DFT results

- Zr$_2$ZnC in Cmcm, orthorhombic: r2SCAN elastic constant (C44) 73.8 GPa, elastic constant (C55) 99.6 GPa, elastic constant (C66) 16.7 GPa
- Ti$_2$RuPt$_5$ in Pbam, orthorhombic: r2SCAN elastic constant (C11) 462 GPa, elastic constant (C12) 133 GPa, elastic constant (C13) 195 GPa, elastic constant (C22) 460 GPa, elastic constant (C23) 193 GPa, elastic constant (C33) 403 GPa
- Bi$_4$InTe$_7$ in P-3m1, trigonal: r2SCAN+rVV10 elastic constant (C11) 63.1 GPa, elastic constant (C12) 25.9 GPa, elastic constant (C13) 20.6 GPa, elastic constant (C33) 36.9 GPa, elastic constant (C44) 20.2 GPa, elastic constant (C14) 9.6 GPa
- LiPbPO$_4$ in Pna2$_1$, orthorhombic: r2SCAN elastic constant (C11) 71.1 GPa, elastic constant (C12) 31.3 GPa, elastic constant (C13) 27.4 GPa, elastic constant (C22) 94.5 GPa, elastic constant (C23) 39.7 GPa, elastic constant (C33) 96.8 GPa
- NbPd$_3$In$_2$ in P4/mmm, tetragonal: r2SCAN elastic constant (C11) 200 GPa, elastic constant (C12) 124 GPa, elastic constant (C13) 137 GPa, elastic constant (C33) 195 GPa, elastic constant (C44) 73.7 GPa, elastic constant (C66) 46.4 GPa
- Cs3Mo6O2(PO4)2(P2O7)4 in P-1: r2SCAN+U elastic constant (C45) 3.4 GPa, elastic constant (C46) -2.0 GPa, elastic constant (C56) -2.4 GPa
- Ba3Nb2O2(PO4)4 in P-1: r2SCAN elastic constant (C44) 21.2 GPa, elastic constant (C55) 25.4 GPa, elastic constant (C66) 35.6 GPa, elastic constant (C14) -7.0 GPa, elastic constant (C15) 9.9 GPa, elastic constant (C16) -15.2 GPa
- Cr$_2$SbTe$_6$ in P-31m, trigonal: r2SCAN+rVV10 elastic constant (C11) 92.1 GPa, elastic constant (C12) 27.3 GPa, elastic constant (C13) 33.9 GPa, elastic constant (C33) 64.8 GPa, elastic constant (C44) 19.7 GPa, elastic constant (C15) 10.6 GPa
- LaAg$_8$Te$_6$ in R-3, rhombohedral: r2SCAN+rVV10 elastic constant (C11) 54.2 GPa, elastic constant (C12) 28.9 GPa, elastic constant (C13) 20.1 GPa, elastic constant (C33) 52.9 GPa, elastic constant (C44) 11.2 GPa, elastic constant (C14) 1.8 GPa
- Gd3CuSiS7 in P63: r2SCAN elastic constant (C11) 131 GPa, elastic constant (C12) 41.9 GPa, elastic constant (C13) 52.6 GPa, elastic constant (C33) 101 GPa, elastic constant (C44) 39.7 GPa
- C$_{27}$H$_{29}$NO$_6$S in P1, triclinic: r2SCAN+rVV10 elastic constant (C11) 21.5 GPa, elastic constant (C12) 10.4 GPa, elastic constant (C13) 9.8 GPa, elastic constant (C22) 17.0 GPa, elastic constant (C23) 8.5 GPa, elastic constant (C33) 22.4 GPa
- ZrFe$_6$Ge$_6$ in P6/mmm, hexagonal: r2SCAN elastic constant (C11) 272 GPa, elastic constant (C12) 79.0 GPa, elastic constant (C13) 69.4 GPa, elastic constant (C33) 321 GPa, elastic constant (C44) 72.1 GPa
- Ag$_6$ZnGa$_5$ in C2/m, monoclinic: r2SCAN elastic constant (C11) 147 GPa, elastic constant (C12) 63.2 GPa, elastic constant (C13) 66.9 GPa, elastic constant (C22) 120 GPa, elastic constant (C23) 86.7 GPa, elastic constant (C33) 87.6 GPa
- La$_2$Cl$_5$ in P2$_1$/m, monoclinic: r2SCAN+rVV10 elastic constant (C11) 48.1 GPa, elastic constant (C12) 25.0 GPa, elastic constant (C13) 25.0 GPa, elastic constant (C22) 66.7 GPa, elastic constant (C23) 26.6 GPa, elastic constant (C33) 50.5 GPa
- Na2Mg2RuH8 in Pbam: r2SCAN elastic constant (C44) 41.1 GPa, elastic constant (C55) 24.8 GPa, elastic constant (C66) 25.4 GPa
- monazite-type praseodymium vanadate: r2SCAN elastic constant (C46) -12.0 GPa
- orthorhombic Al10Fe2Ce in Cmcm: r2SCAN elastic constant (C11) 205 GPa, elastic constant (C12) 42.0 GPa, elastic constant (C13) 33.7 GPa, elastic constant (C22) 236 GPa, elastic constant (C23) 38.7 GPa, elastic constant (C33) 195 GPa
- Hf$_2$Zr$_3$TiN$_6$ in C2/m, monoclinic: r2SCAN elastic constant (C46) 41.1 GPa
- Ti4WIr in P-3m1: r2SCAN elastic constant (C11) 271 GPa, elastic constant (C12) 146 GPa, elastic constant (C13) 141 GPa, elastic constant (C33) 229 GPa, elastic constant (C44) 77.6 GPa, elastic constant (C14) -2.6 GPa
- NiAg$_2$Zn$_5$ in I4/mmm, tetragonal: r2SCAN elastic constant (C11) 163 GPa, elastic constant (C12) 82.4 GPa, elastic constant (C13) 112 GPa, elastic constant (C33) 121 GPa, elastic constant (C44) 64.8 GPa, elastic constant (C66) 47.9 GPa
- Er$_6$NiI$_{10}$ in P-1, triclinic: r2SCAN+rVV10 elastic constant (C24) -2.0 GPa, elastic constant (C25) -1.2 GPa, elastic constant (C26) -4.2 GPa, elastic constant (C34) -5.1 GPa, elastic constant (C35) -2.8 GPa, elastic constant (C36) -0.4 GPa
- perovskite RbMnF3 in Pm-3m: r2SCAN+U elastic constant (C11) 122 GPa, elastic constant (C12) 42.6 GPa, elastic constant (C44) 30.1 GPa; vs observed: C11 117 GPa (single crystal, 298 K, adiabatic), C12 42.1 GPa (single crystal, 298 K, adiabatic), C44 31.9 GPa (at 300 K, by continuous-wave ultrasonic transmission)
- YFe$_2$Ga in Pmma, orthorhombic: r2SCAN elastic constant (C44) 58.5 GPa, elastic constant (C55) 33.3 GPa, elastic constant (C66) 76.8 GPa
- BaSrZn in P4/nmm, tetragonal: r2SCAN+rVV10 elastic constant (C11) 39.0 GPa, elastic constant (C12) 7.9 GPa, elastic constant (C13) 8.7 GPa, elastic constant (C33) 30.0 GPa, elastic constant (C44) 8.5 GPa, elastic constant (C66) 14.4 GPa